## CaMg4Sc (#216)
MACE-MPA-0 (machine-learned potential) results
G_VRH: 23.25 GPa
modulus of elasticity (Hill average): 57.48 GPa
elastic stiffness c11: 61.70 GPa
elastic stiffness c12: 23.66 GPa
elastic stiffness c44: 26.58 GPa

## In2NAs (P3m1), -1% biaxial strain in the (0001) plane
PBE+D3 results
mean density of states in a window of roughly ±0.2 eV centred on E_F: 0.209 states/eV per atom
strain energy E_s: 1.840 meV/atom
direction-averaged in-plane stress σ_ip (positive for tension): -1.271 GPa

## CuBiF4 (Cmmm)
r2SCAN meta-GGA results
heat of formation: -1.94 eV/atom

## TiMo (#65)
r2SCAN meta-GGA results
remark: doubtful: it includes the strain energy of another functional's geometry
heat of formation: -0.04 eV/atom

## CrMnZnAl9 (#187)
DFT (PBE) results
atomic volume: 15.9 Å³ per atom

## Co3Ni2Si10 (#12), -3% uniaxial strain along [100]
DFT-LDA results
mean density of states in a window of roughly ±0.4 eV centred on E_F: 0.213 states/eV per atom
strain energy E_s: 9.607 meV/atom
axial stress under uniaxial loading (tensile positive): -8.522 GPa

## Ti4CN (#119)
DFT-LDA results
atomic volume: 12.4 Å³ per atom

## ZrS2, sheet, +1.5% uniaxial strain along a shortest lattice vector, other dimensions held
WC results
ionization energy: 6.32 eV

## Zr2Ni3Ge2Si2 (#64)
DFT (PBE) results
maximum spin magnetic moment on a single atom: 0.000 μ_B

## AgSbCl4 (#2)
PBE+D3(BJ) results
lattice parameter a: 3.350 Å
cell length b: 6.634 Å
c-axis lattice parameter: 7.269 Å
calculated density: 4.157 g cm⁻³
avg. NN distance r_NN: 2.548 Å

## ZrWTe8 (#89)
DFT (PBE) results
mean density of states in a window of roughly ±0.2 eV centred on E_F: 0.305 states/eV per atom
G_VRH: 19.45 GPa
modulus of elasticity (Hill average): 48.38 GPa
elastic stiffness c11: 69.88 GPa
elastic stiffness c12: 14.97 GPa
elastic stiffness c13: 9.61 GPa

## EuPdNiAs2 (P4/nmm), on the lattice of EuPdPtAs2
DFT (PBE) results
net magnetic moment μ: 1.37 μ_B/atom

## LiBSe2 (Cm)
DFT (PBEsol) results
heat of formation: -0.36 eV/atom

## TiMoS2Se2 (#156), on the lattice of WMoS2Se2
optB88-vdW results
mean density of states in a window of roughly ±0.4 eV centred on E_F: 0.298 states/eV per atom

## LaScO3 (lanthanum scandate) (#12), -1% biaxial strain in the (100) plane
r2SCAN meta-GGA results
calculated minimum direct band gap: 3.616 eV
experimental value: unstrained LaScO3 (Pnma): band gap 6.0 eV (onset of optical conductivity)

## CaB2SnO6 (#148)
DFT (PBE) results
atomic volume: 11.4 Å³ per atom
experimental value: volume 10.96 Å³/atom (diffraction)